First-principles data

r2SCAN+D4 gives tetragonal ruthenium oxide in P4_2/mnm an a-axis length of 4.487 angstrom and a length of lattice vector c of 3.107 angstrom. As measured, RuO2 (P42/mnm) has a = 4.491, c = 3.106 Å (tetragonal, 298 K).
revPBE predicts that ferroelectric sodium nitrite (remark: the highest of several in any direction) has a zone-centre longitudinal optic mode frequency of 1302 cm-1.
HSE06 gives orthorhombic CsGdCdSe3 in Cmcm an a-axis length of 4.326 angstrom, a cell parameter along the b axis of 16.211 angstrom and a length of lattice vector c of 11.280 angstrom. Experimentally, CsGdCdSe3 (Cmcm) has a = 4.278, b = 15.832, c = 11.155 Å (153 K, diffraction, on the paper's own axes).
HSE06 gives Dy2O3 in Ia-3 (on the r2SCAN structure) (remark: 4f levels left out) a calculated minimum vertical gap between the valence and conduction bands of 5.51 eV. As measured, it has a band gap of 5.0 eV.
BEEF-vdW predicts that hexagonal Ce3Al in P6_3/mmc has a site-resolved spin magnetic moment of Ce of 0.98 μ_B.
revPBE+D3 gives calomel (dimercury dichloride) (remark: the highest of several in any direction) a zone-centre longitudinal optic mode frequency of 267 cm-1.
optB88-vdW gives corundum-type titanium sesquioxide an effective isotropic shear modulus μ of 88.8 GPa, a polycrystalline elastic modulus E of 235 GPa, an isotropic Poisson ratio ν of 0.324, a C11 of 342 GPa, a C12 of 165 GPa and a C13 of 169 GPa. As measured, Ti2O3 (R-3c) has a shear modulus of 94.5 GPa and a Poisson's ratio of 0.302 (α-Al2O3 type, 296 K, Hill average of single-crystal constants, ultrasonic pulse).
BLYP predicts that chalcopyrite AIS in I-42d has a volume per atom of 27 Å^3/atom. As measured, it has a volume of 24.16 Å³/atom (diffraction).
OFR2 gives orthorhombic silicon disulfide in Ibam an a-axis length of 5.692 angstrom, a cell parameter along the b axis of 9.587 angstrom and a length of lattice vector c of 5.544 angstrom. In experiments on it, a = 5.564 Å (structure determination, on the paper's own axes).
r2SCAN gives rock-salt PbTe in Fm-3m (remark: of the electrons alone, at long wavelengths) a refraction index of 4.77 and a birefringence magnitude of 0.000. Measurements on PbTe (Fm-3m) find a refractive index of 5.7 (rock salt, 300 K).
r2SCAN+U, with Ce⁴⁺ and U = 5 eV predicts that tetragonal K2Ce(PO4)2 in I4_1/amd (at the r2SCAN geometry) has a calculated band gap E_g of 2.2 eV. Experimentally, K2Ce(PO4)2 (P21/c) has a band gap of 2.46 eV (optical absorption).
PBEsol gives tetragonal lanthanum oxybromide in P4/nmm a formation energy from the elements of -3.0 eV atom⁻¹.